Li4NH (I41/a): theory against experiment

Lattice constant a: expt.: 4.877 Å (293 K, diffraction) | calculated: PBEsol 4.811 Å; PBE 4.843 Å; r2SCAN 4.832 Å
Lattice constant c: expt.: 9.877 Å (293 K, diffraction); 9.918 Å (tetragonal low-temperature phase, 298 K, powder XRD) | calculated: r2SCAN 9.832 Å; PBEsol 9.812 Å; PBE 9.886 Å
Highest zone-center phonon (calculated without LO-TO splitting): expt.: 775 cm⁻¹ (powder, Raman spectroscopy) | calculated: r2SCAN 903.8 cm⁻¹; r²SCAN+D4 907.4 cm⁻¹; PBEsol 897 cm⁻¹; PBE 891.4 cm⁻¹
Volume: expt.: 9.79 Å³/atom (293 K, diffraction) | calculated: PBE+D3(BJ) 9.131 Å³/atom; RPBE 10.32 Å³/atom; r²SCAN+D4 9.458 Å³/atom; vdW-DF2 10.18 Å³/atom; PBEsol 9.464 Å³/atom; PBE+D4 9.625 Å³/atom; CHGNet 0.3.0 (machine-learned potential) 9.731 Å³/atom; LDA 8.971 Å³/atom; PBE+D3 9.386 Å³/atom; MACE-MPA-0 (machine-learned potential) 9.793 Å³/atom; r2SCAN 9.56 Å³/atom; PET-MAD-S 1.6 (machine-learned potential) 9.599 Å³/atom; PBE 9.663 Å³/atom; HSE06 9.47 Å³/atom